(021) Cl₅Pa surface (#15); r2SCAN+rVV10; γ_surf 0.14 J m-2
Nb4W5 (I4/mmm); r²SCAN; volume 16.7 Å³ per atom
Ba₂CuO₄Sc (#123); r2SCAN's bands fitted to HSE06's (with spin-orbit coupling); HSE06 band gap of the underlying bands, including spin–orbit coupling 3.40 eV
CInTi₂ MAX phase; r²SCAN; majority-minus-minority spin polarisation of the current 0.00 %; ħω_p (minimum over directions) 1.74 eV; maximum plasma frequency over all directions 4.24 eV; electron mean free path–resistivity product λρ_0 19.9 10⁻¹⁶ Ω m²; minimum ρλ over the transport axes 14.4 10⁻¹⁶ Ω m²; ρλ figure of merit along the least favorable axis 85.2 10⁻¹⁶ Ω m²
Ag₄Ba₅Mg₄ (#87); r²SCAN; magnetic moment 0.00 Bohr magnetons per atom
Mg4MnSe5 (I-4); r2SCAN+rVV10; volume 25.8 Å³ per atom
orthorhombic N₂SnZn (#33); AMSET without the carriers' screening of phonons (r2SCAN's bands fitted to HSE06's, with spin-orbit coupling); relative contribution of polar optical phonons to electron scattering in the pure crystal at room temperature 81 %; n-type power factor anisotropy at room temperature (AMSET, best-axis peak over worst-axis value at the same doping) 1.1; (S²σ)_max along the best-performing axis (n-type, T = 300 K, AMSET) 5.4 μW/(cm K²); AMSET n-type conductivity at room temperature for n = 10¹⁹ cm⁻³ 690 S/cm; μn from AMSET at room temperature and 10¹⁹ electrons/cm³ 431 cm2/V·s
spinel MgO₄Rh₂; r²SCAN; energy gain on self-trapping of an excess electron 0.02 eV; self-trapped electron level depth 0.88 eV
Hf₂Mn₃Si (#194); r²SCAN; ΔHf -0.41 eV/atom
NdScO3 (Pnma), (001) surface; r²SCAN; γ_surf 1.48 J m-2
wolframite InTaO4 (P2/c), (010) surface; r²SCAN; VBM depth below vacuum 7.31 eV
Ag2CuGeO4 (C2/m); r2SCAN+U; computed VBM–CBM gap 0.75 eV
mullite-type Al₄Bi₂O₉; r²SCAN; volume 11.9 Å³ per atom [expt.: volume = 11.90 Å³/atom (diffraction)]
Mg4TeSe3 (R3m); Boltzmann equation in r2SCAN+rVV10; relative coherence contribution to the lattice thermal conductivity at room temperature (BTE, r2SCAN) 1.00 %; κph anisotropy ratio (max/min, 300 K, r2SCAN-BTE) 1.63; 300 K lattice thermal conductivity (LTC) in the lowest-κ direction from r2SCAN Boltzmann transport calculations 8.36 W/m·K; mean phonon Γ/ω at room temperature (r2SCAN BTE) 0.80 %; average lattice thermal conductivity at room temperature (r2SCAN+rVV10) 11.8 W/m·K
Hf₂N₃Sc₂ (#12); r²SCAN; ΔHf -1.79 eV/atom
TiNiSb (F-43m), (111) surface; r²SCAN; γ_surf 1.17 J m-2
BMgNaO₃ (#12); r2SCAN+rVV10; theoretical density 3.02 g/cm3; crystal binding energy relative to isolated atoms 5.62 eV/atom
RuTm₆Zn₅ (#65); r²SCAN; ΔHf -0.46 eV/atom
CaV4O10 (P-1); r2SCAN+U; magnetic moment 0.00 Bohr magnetons per atom
Föppl-structure Li₂O₂; r2SCANh; high-frequency dielectric constant ε∞ 2.73; lowest optical phonon frequency at Γ 137 cm⁻¹; maximum phonon frequency ω_max at Γ (with NAC) 876 cm⁻¹
MgNb2O6 (Pbcn); derived from AMSET without the carriers' screening of phonons (r2SCAN's bands fitted to HSE06's, with spin-orbit coupling), and from the phonons' Boltzmann equation (r2SCAN); dimensionless figure of merit at 900 K, optimised over electron concentration, with the phonon thermal conductivity scaled from 300 K 0.0329
Ca3AgZn (P21/m); revTPSS; theoretical density 3.41 g/cm3; total DOS at the Fermi energy 0.65 per eV per atom
AgLaOTe (#129); r²SCAN; ΔHf -2.12 eV/atom
O₁₄Ti₁₁ (#12); r2SCAN+DMFT at 600 K with no U on the anions; ratio of DMFT to DFT optical spectral weight up to 0.5 eV 90 %; DMFT-calculated visible light transmission (VLT) through a 10 nm metal layer 62 %; α_sol (flat surface, DMFT) 29.1 %; DMFT absorption coefficient at 5000 nm 38.7 per μm; reflectivity at 5000 nm (DMFT) 91 %; band gap in the paramagnetic state (DMFT optics) 0.0 eV
Ge₄Mg₄Sr₃ (#71); GGA-PBEsol; electrical resistivity of a square nanowire 8 nm wide at room temperature 89.5 micro-ohm cm
AgCuIn2Te2Se2 (C2); r2SCAN+rVV10; theoretical density 5.91 g/cm3; energy above the lowest-energy combination of other phases 26 meV/atom; crystal binding energy relative to isolated atoms 3.28 eV/atom
AuI₂ (#2); r²SCAN; r2SCAN electron-phonon coupling constant λ at a doping of 0.05 electrons per atom 0.484; Allen-Dynes logarithmic average frequency ωln for n-type doping of 0.05 carriers per atom, calculated with r2SCAN 5.5 meV; superconducting critical temperature Tc at an electron doping of 0.05 per atom (anisotropic theory, r2SCAN) 0.7 K; superconducting critical temperature Tc with 0.05 added electrons per atom in r2SCAN 0.6 K
AlAsCdSe (#29); r2SCAN, of the electrons alone, at long wavelengths; optical anisotropy Δn 0.020; real part of the refractive index 2.696
ordered Mg₀.₂Zn₀.₈O (#36); an optimally tuned hybrid with spin-orbit coupling; computed VBM–CBM gap 4.10 eV [expt.: Mg0.2Zn0.8O (wurtzite, P63mc): band gap = 3.58 eV (film, 300 K, UV-Vis transmittance and reflectance)]
GaGeO₃ (#162), temperature: 300; HSE; HSE06 lattice thermal conductivity κ_lat in the c direction at room temperature from the phonon Boltzmann equation 23.72 W/m·K
Au₃O₆Pb (#148); r²SCAN; ΔHf -0.31 eV/atom
(131) Hf₂N₃Sc surface (#12); r²SCAN; vacuum work function 1.88 eV